{"formula": "Cd3SeTe2", "sg": "P3m1, #156", "case": "(11-20) slab, 8.9-Å-thick slab", "xc": "PBE", "E_vac − E_VBM [eV]": 5.28}
{"formula": "Co4Fe3MnB4", "sg": "Amm2, #38", "xc": "PBEsol", "crystal density [g/cc]": 8.176, "mean nearest-neighbour distance [angstrom]": 2.099, "unit-cell edge length a [angstrom]": 4.104, "length of lattice vector b [angstrom]": 7.171, "c [angstrom]": 6.921, "mean nearest-neighbour (NN) distance of iron for a coordination number of 15 [angstrom]": 2.443}
{"formula": "beta-TaNO", "case": "(001) slab, 10.1-Å-thick slab", "xc": "HSE06@PBE", "theoretical lowest direct bandgap [eV]": 3.138, "expt.": "bulk TaNO (P21/c): smallest direct gap = 2.67 eV (powder, optical)"}
{"formula": "Ga5AlSe6", "case": "Se_Ga⁰ center (site 3 of 3) in a sheet, 36-atom supercell", "xc": "vdW-DF-cx", "remark": "doubtful", "EA [eV]": 5.05}
{"formula": "SnSi7C8", "sg": "F-43m, #216", "xc": "r2SCAN", "cell volume per atom [Å³ per atom]": 11.0}
{"formula": "B27-titanium monoboride", "case": "Hf_Ti center, with 12.5% hafnium", "xc": "PBEsol", "DOS near E_F (about ±0.4 eV) [states/eV per atom]": 0.536}
{"formula": "Al2Ga2InAs5", "sg": "Imm2, #44", "xc": "revTPSS", "theoretical widest gap in the density of states around E_F [eV]": 0.661, "theoretical E_LUMO − E_HOMO [eV]": 0.661}
{"formula": "zirconium pentatelluride", "sg": "Cmcm, #63", "case": "2D slab, number of layers: 1", "xc": "PBE+D3(BJ)", "cleavage energy E_cl [J/m2]": 0.37}
{"formula": "Cu6Ni", "sg": "C2/m, #12", "case": "(100) slab, 8.3-Å-thick slab", "xc": "PBEsol", "specific surface energy [J/m2]": 1.84}
{"formula": "KLiNb2O6", "sg": "P1", "case": "Ti substituting for Nb (3-fold site), 1 in 6", "xc": "PBE+U", "net spin magnetization integrated over the cell [μB]": 1, "largest local magnetic moment (spin contribution) [μB]": 0.185}
{"formula": "Zn2MgO3", "sg": "P3m1, #156", "case": "V_Mg⁰ center (site 2 of 2), 36-atom supercell", "xc": "LDA", "remark": "doubtful: the moment doesn't fit the electron count, so bands are partly filled on this k-mesh", "net spin magnetization integrated over the cell [μB]": 1.832, "largest local magnetic moment (spin contribution) [μB]": 0.363}
{"formula": "SiGe", "sg": "Ama2, #40", "case": "V_Ge⁰ center (next to 3 Ge and 1 Si), 32-atom supercell, Ge-rich conditions", "xc": "LDA", "remark": "doubtful", "formation enthalpy [eV]": 2.67}
{"formula": "In2SiGeO7", "sg": "Cm", "xc": "mBJ", "theoretical bandgap energy [eV]": 4.39}
{"formula": "TiHf3SSe7", "sg": "Cm, #8", "xc": "MACE-MPA-0+D3(BJ) (machine-learned potential)", "cell volume per atom [Å³ per atom]": 22.7}
{"formula": "Ag2Bi2SeS3", "sg": "R-3m", "xc": "r2SCAN+D4", "remark": "doubtful: the cell and its end members may not have kept one structure", "mixing energy relative to AgBiSe2 and AgBiS2 in the R-3m structure [meV/atom]": 7.485}
{"formula": "YSc5In2N8", "sg": "R3m", "case": "Si substituting for N (site 7 of 8), 1 in 24", "xc": "r2SCAN+D3(BJ)-ATM", "theoretical widest gap in the density of states around E_F [eV]": 0.295, "theoretical E_LUMO − E_HOMO [eV]": 0.295}
{"formula": "palladium", "sg": "Fm-3m, #225", "case": "Pt_Pd center, substituted fraction x = 1/27", "xc": "optB88-vdW", "remark": "doubtful: it includes the strain energy of another functional's geometry", "substitution energy E_sub [eV]": -0.09}
{"formula": "NbTaN2", "sg": "Amm2, #38", "xc": "PBE", "formation enthalpy [eV per atom]": -1.17}
{"formula": "strontium sulfite", "sg": "P21/m, #11", "case": "Li_i⁰ center, supercell size: 30 atoms, reference: pure elements", "xc": "PBEsol", "formation enthalpy [eV]": 1.49}
{"formula": "W2Nb2Se5Te3", "sg": "P3m1, #156", "case": "Sb_Te center (site 1 of 3), substituted fraction x = 1/9", "xc": "PBE+D3(BJ)", "unit-cell edge length a [angstrom]": 3.428, "c [angstrom]": 25.87, "average distance from the dopant site to its 3 nearest neighbors [angstrom]": 2.774, "relative change in volume per atom [%]": -0.524}
{"formula": "Ga2SeS", "sg": "P-6m2, #187", "case": "Se_Ga⁰ center (next to 1 Ga and 3 S), 32-atom supercell", "xc": "PBE+D3(BJ)", "net spin magnetization integrated over the cell [μB]": 0.999, "largest local magnetic moment (spin contribution) [μB]": 0.254}
{"formula": "ZnMg3F8", "sg": "C2/m, #12", "xc": "PBEsol", "formation enthalpy [eV per atom]": -3.25}
{"formula": "hexagonal Na3Bi", "sg": "P63/mmc", "xc": "r2SCAN", "theoretical bandgap energy [eV]": 0.00, "expt.": "Na3Bi (bilayer (two triple layers), (001) oriented, P63/mmc): band gap = 0.41 eV (few layers, film, 2 layers, 5 K, scanning tunnelling spectroscopy)"}
{"formula": "half-Heusler SnCuMg", "case": "Al_Mg center, substituted fraction x = 1/8", "xc": "r2SCAN", "unit-cell edge length a [angstrom]": 6.157, "average distance from the dopant site to its 4 nearest neighbors [angstrom]": 2.588, "relative change in volume per atom [%]": -0.935}